compound & symmetry & theory & remark & result & experiment \\
\hline
potassium cobalt fluoride (KCoF$_{3}$) & P4/mmm, #123 & PBEsol & doubtful: it relaxed to a cell whose proportions differ from the given one's by over 8% & mean density of states in a window of roughly ±0.4 eV centred on E$_{F}$ 0.682 states/eV per atom; maximum atom-resolved spin moment 2.517 μB & ordered moment 3.33 μB (powder, for Co, neutron diffraction) \\
Ca$_{3}$Sc$_{3}$Ge$_{2}$TaO$_{14}$ & P321, #150 & r2SCAN & - & electron effective mass 0.59 mₑ & - \\